formula; space group; system; measured; theory; remark; result
CaAgPO4; I-4; -; -; AM05; -; "mean electronic relative permittivity 2.776; long-wavelength refractive index (mean over directions) 1.666; birefringence (extraordinary less ordinary index) -0.018"
potassium tantalum oxide; R-3; -; KTaO3 (Pm-3m): electronic permittivity 4.592, refractive index 2.152 (single crystal, refractive index at 1539 nm); r²SCAN; -; "mean electronic relative permittivity 3.351; long-wavelength refractive index (mean over directions) 1.831; birefringence (extraordinary less ordinary index) -0.250"
In₂Ga₂SeS₃; Pm; -; -; GGA-PBEsol; doubtful; "mean electronic relative permittivity 8.587; long-wavelength refractive index (mean over directions) 2.930"
B₃NP₂; Imm2; -; -; GGA-PBEsol; doubtful; "mean electronic relative permittivity 8.636; long-wavelength refractive index (mean over directions) 2.939"
RbBe₄As₃; P4/mmm; -; -; GGA-PBEsol; doubtful; "mean electronic relative permittivity 9.024; mean lattice thermal conductivity at 300 K 5.012 W/(m K); lattice thermal conductivity across the c axis at 300 K 6.693 W/(m K); lattice thermal conductivity along the c axis at 300 K 1.649 W/(m K); mean lattice thermal conductivity at 300 K with a single isotope of each element 5.030 W/(m K); long-wavelength refractive index (mean over directions) 3.004"
SrZn2F6; P-31m; -; -; r2SCAN+D3(BJ)-ATM; -; "mean electronic relative permittivity 2.183; long-wavelength refractive index (mean over directions) 1.477; birefringence (extraordinary less ordinary index) -0.023"
Ag₂LiRhH₆; P-3m1; -; -; GGA-PBEsol; -; "mean electronic relative permittivity 5.200; long-wavelength refractive index (mean over directions) 2.280"
LuScInF₇; Amm2; -; -; SG4; -; "mean electronic relative permittivity 2.825; long-wavelength refractive index (mean over directions) 1.681"
Cs2RbKClF3; Pm; -; -; GGA-PBEsol; -; "mean electronic relative permittivity 2.297; long-wavelength refractive index (mean over directions) 1.516"
LuMgNO; P4/mmm; +1% biaxial strain in the (110) plane; -; r²SCAN; doubtful; "mean electronic relative permittivity 5.834; long-wavelength refractive index (mean over directions) 2.415"
CdAlSbS; R3m; -; -; r²SCAN; doubtful; "mean electronic relative permittivity 7.647; mean lattice thermal conductivity at 300 K 9.518 W/(m K); lattice thermal conductivity across the c axis at 300 K 10.21 W/(m K); lattice thermal conductivity along the c axis at 300 K 8.129 W/(m K); mean lattice thermal conductivity at 300 K with a single isotope of each element 9.718 W/(m K); long-wavelength refractive index (mean over directions) 2.765"
RbSrCaO₆I; R3; -; -; GGA-PBEsol; -; "mean electronic relative permittivity 3.272; long-wavelength refractive index (mean over directions) 1.809"
Cs2HfBr4I2; I4/mmm; -; -; LDA; -; "mean electronic relative permittivity 3.654; long-wavelength refractive index (mean over directions) 1.911; birefringence (extraordinary less ordinary index) 0.069"
Cs₂Ag₂SeTe; P4mm; -; -; LDA; doubtful; "mean electronic relative permittivity 7.368; long-wavelength refractive index (mean over directions) 2.714"
cubic cadmium(II) sulfide; F-43m; uniaxial [111] strain of +0.8%; "unstrained CdS (hawleyite, F-43m): refractive index 2.5 (at 589 nm); unstrained CdS (zincblende, F-43m): electronic permittivity 5.27"; GGA-PBEsol; doubtful; "mean electronic relative permittivity 6.436; long-wavelength refractive index (mean over directions) 2.537"
RbCdF2Cl; P4mm; -; -; r²SCAN; -; "mean electronic relative permittivity 2.393; long-wavelength refractive index (mean over directions) 1.547; birefringence (extraordinary less ordinary index) 0.042"
RbK₃AuICl₂; Pm; -; -; SOGGA; -; "mean electronic relative permittivity 2.903; long-wavelength refractive index (mean over directions) 1.704"
Sr2Ca2Mg2As3P; Cm; -; -; GGA-PBEsol; doubtful; "mean electronic relative permittivity 9.063; long-wavelength refractive index (mean over directions) 3.011"
KTe; Pbam; -0.8% biaxial strain in the (001) plane; -; SOGGA11; doubtful; "mean electronic relative permittivity 7.615; long-wavelength refractive index (mean over directions) 2.760"
Cs₂RbIrH₆; Fm-3m; -; -; GGA-PBEsol; -; "mean electronic relative permittivity 3.767; long-wavelength refractive index (mean over directions) 1.941; birefringence (extraordinary less ordinary index) 0.000"
La₃LuN₂Se₂F₂; Cm; -; -; GGA-PBEsol; -; "mean electronic relative permittivity 6.194; long-wavelength refractive index (mean over directions) 2.489"
HgZn₃Se₄; P-43m; lattice parameters set to HgZn₃S₄ values; -; r²SCAN; -; "mean electronic relative permittivity 7.168; long-wavelength refractive index (mean over directions) 2.677; birefringence (extraordinary less ordinary index) 0.000"
KNa3C4N4; Pm; -; -; r²SCAN; -; "mean electronic relative permittivity 1.630; long-wavelength refractive index (mean over directions) 1.277"
KLaSrF₆; P3; -; -; EV93; -; "mean electronic relative permittivity 2.397; long-wavelength refractive index (mean over directions) 1.548; birefringence (extraordinary less ordinary index) 0.023"
CdIn₂S₂Se₂; C2; -; -; r²SCAN; -; "mean electronic relative permittivity 5.956; long-wavelength refractive index (mean over directions) 2.441"
Sc₂SrSnO₆; R3; -; -; LDA; -; "mean electronic relative permittivity 4.486; long-wavelength refractive index (mean over directions) 2.118; birefringence (extraordinary less ordinary index) -0.075"
SrSn₂S₃; C2/m; -; -; GGA-PBEsol; doubtful: the cells may differ in a second way, such as a distortion that only some of them made, so their differences needn't come from the stated change; mean electronic relative permittivity 15.56
silver monobromide; P4₂/mnm; -; "AgBr (Fm-3m): electronic permittivity 4.6 (from n squared); AgBr (bromargyrite (halite type), Fm-3m): refractive index 2.253 (at 589 nm)"; r²SCAN; -; "mean electronic relative permittivity 3.845; long-wavelength refractive index (mean over directions) 1.961"
Fr2Li3IBr4; Cm; -; -; GGA-PBEsol; -; "mean electronic relative permittivity 3.189; long-wavelength refractive index (mean over directions) 1.786"
zinc metagermanate; Amm2; uniaxial [010] strain of +0.8%; -; LDA; -; "mean electronic relative permittivity 3.389; long-wavelength refractive index (mean over directions) 1.841"
beryllium telluride; P4₂/mnm; uniaxial [110] strain of +1%; "unstrained BeTe (F-43m): refractive index 2.65 (at 589 nm); unstrained BeTe (zinc blende, F-43m): electronic permittivity 7 (298 K, infrared reflection)"; AM05; -; "mean electronic relative permittivity 7.027; long-wavelength refractive index (mean over directions) 2.651"
Cs2Au2ZnHgTe4; C222; -; -; r²SCAN; -; "mean electronic relative permittivity 6.206; long-wavelength refractive index (mean over directions) 2.491"